When hexagonal Pt1 Sn1 U1 [P-62m] is calculated with PBEsol+D3(BJ)-ATM, the atomic volume is 20.6 Å^3/atom. In experiments on Pt1 Sn1 U1 (F-43m), the volume is 24.14 Å³/atom (diffraction).